{"compound": "cubic GaSb", "method": "DFT-PBEsol", "HV (empirical estimate) [GPa]": 4.606, "polycrystalline longitudinal sound velocity [km/s]": 4.053, "transverse sound velocity vt of the polycrystalline aggregate [km/s]": 2.340, "Debye temperature ΘD from the average sound velocity [K]": 253.1, "expt.": "Knoop hardness 4.41 GPa, longitudinal speed of sound 4.3 km/s, transverse speed of sound 2.52 km/s, Debye temperature 265 K"}
{"compound": "In4SbAs3", "space_group": "P-43m", "method": "PBE+D3", "remark": "doubtful: the k-mesh, or the interpolation on it, may be too coarse", "HV (empirical estimate) [GPa]": 3.002, "polycrystalline longitudinal sound velocity [km/s]": 3.719, "transverse sound velocity vt of the polycrystalline aggregate [km/s]": 1.915, "Debye temperature ΘD from the average sound velocity [K]": 203.6}
{"compound": "ordered Sn0.125Ge0.875", "space_group": "P-43m, no. 215", "method": "DFT-r2SCAN", "HV (empirical estimate) [GPa]": 7.210, "polycrystalline longitudinal sound velocity [km/s]": 4.908, "transverse sound velocity vt of the polycrystalline aggregate [km/s]": 2.987, "Debye temperature ΘD from the average sound velocity [K]": 339.1}
{"compound": "α-Ge", "method": "MACE-MPA-0 (machine-learned potential)", "HV (empirical estimate) [GPa]": 6.402, "polycrystalline longitudinal sound velocity [km/s]": 5.019, "transverse sound velocity vt of the polycrystalline aggregate [km/s]": 2.867, "Debye temperature ΘD from the average sound velocity [K]": 331.7, "expt.": "microindentation hardness 7.8 GPa, longitudinal speed of sound 5400 m/s (low frequency), transverse speed of sound 3.1 km/s (293 K), Debye temperature 360 K (diamond type)"}